PBE+D3(BJ) gives β-GaSe (P63/mmc) a formation energy of -0.6 eV/atom. Experimentally, GaSe (P-6m2) has a formation enthalpy of -159 kJ/mol (298 K).
PBE predicts that Sn$_{4}$Cu$_{5}$Fe$_{4}$Ba (I4/mcm, no. 140) has a magnetic moment of 0.0 μB/atom.
r2SCAN gives InAlPAs (R3m, no. 160) (+1.6% biaxial strain in the (11-20) plane) an electron effective mass of 0.10 m_e.
PBEsol predicts that Al$_{9}$Ta$_{2}$Ti (Fmmm, no. 69) (+1.5% biaxial strain in the (001) plane) has a lattice constant a of 5.487 Å, a lattice constant b of 8.660 Å, a lattice constant c of 16.15 Å, a density of 5.647 g/cm³, a mean distance to the nearest neighbour of 2.686 Å and a shortest distance from Ti to its first shell of neighbours of 2.665 Å.
r2SCAN predicts that a sheet of VReS4 (+1% biaxial strain in its plane) has a hole mass (harmonic mean over directions) of 2.136 m_e, an energy relative to the unstrained cell of 2.772 meV/atom and a mean in-plane stress, positive in tension of 1.641 N/m.
PBE+U predicts that SrYNi2O5 (P4/mmm) has a formation energy of -2.3 eV/atom.
PBE0 gives TiSi$_{2}$C$_{3}$ (P3m1, no. 156) (-4.5% biaxial strain in the (0001) plane, other dimensions held) a calculated band gap of 2.5 eV.
PBEsol predicts that Ni$_{3}$VSi$_{4}$ (Pm, no. 6) has a density of states within about 0.2 eV of the Fermi level of 0.447 states/eV per atom.